First-principles data

* Sb2InSn in P4/mmm, -1% biaxial strain in the (001) plane: r²SCAN-L average volume per atom 28.2 A^3/atom
* CoPt3Ni4 in Imm2: GGA-PBEsol average volume per atom 12.3 A^3/atom
* La5Ga2Sn in I4/mcm: PET-OMat-S (machine-learned potential) average volume per atom 31.0 A^3/atom
* Sr3SnTe4 in Pmm2, +1% [001] uniaxial strain: GGA-PBEsol average volume per atom 35.3 A^3/atom
* PtAl4Si in P4/mmm: GGA-PBEsol average volume per atom 17.3 A^3/atom
* stannite-type Cu2CdSnS4, +0.5% [110] uniaxial strain: HSE average volume per atom 21.6 A^3/atom
* SrPtCuGa2 in P4/nmm, +0.5% biaxial strain in the (001) plane: r²SCAN average volume per atom 19.4 A^3/atom
* CeIr3 in R-3m, +0.8% [11-20] uniaxial strain: PET-OMat-S (machine-learned potential) average volume per atom 18.1 A^3/atom [observed: unstrained CeIr3 (R-3m): volume 17.65 Å³/atom (diffraction)]
* Sc3TiO2 in P63/mmc, at a pressure of 6 GPa: r²SCAN average volume per atom 13.8 A^3/atom
* In2AlN2As in P3m1: BEEF-vdW average volume per atom 18.1 A^3/atom
* Pt8Zr in I4/mmm: EAM (force field) average volume per atom 16.0 A^3/atom
* Na4MgSi2Se6 in C2, -2% [100] uniaxial strain: r²SCAN average volume per atom 23.2 A^3/atom
* TiNb4N5 in C2/m, at a pressure of 3 GPa: GGA-PBEsol average volume per atom 10.2 A^3/atom
* hexagonal Gd2O3 in P-3m1: MACE-MPA-0 (machine-learned potential) average volume per atom 14.4 A^3/atom [observed: Gd2O3 (Ia-3): volume 15.70 Å³/atom (diffraction)]
* Ta4GaB in P4/mcc: r²SCAN average volume per atom 15.2 A^3/atom
* YCuF6 in R-3: HSE (remark: doubtful: it relaxed to a cell whose proportions differ from the given one's by over 8%) average volume per atom 15.2 A^3/atom
* ZnV2O6 in C2, -2% [100] uniaxial strain: PET-OMat-S (machine-learned potential) average volume per atom 14.2 A^3/atom [observed: unstrained ZnV2O6 (C2): volume 11.07 Å³/atom (diffraction)]
* BaCa3Ge4O12 in Pm, under biaxial strain of -1.2% in the (100) plane: GGA-PBEsol average volume per atom 10.7 A^3/atom
* CaCrCl6 in R-3: LDA average volume per atom 21.3 A^3/atom
* Cu2AlF5 in Immm: GGA-PBEsol average volume per atom 10.9 A^3/atom
* MgCdBe2Te4 in P3m1: r²SCANh average volume per atom 28.1 A^3/atom
* Zr3PbO in Cmcm: SevenNet-0 (machine-learned potential) average volume per atom 18.8 A^3/atom
* Ruddlesden–Popper Sr3V2O7 in I4/mmm: GGA-PBEsol (remark: doubtful) average volume per atom 12.1 A^3/atom
* Hf4AlC2As in P-6m2: r²SCAN average volume per atom 16.1 A^3/atom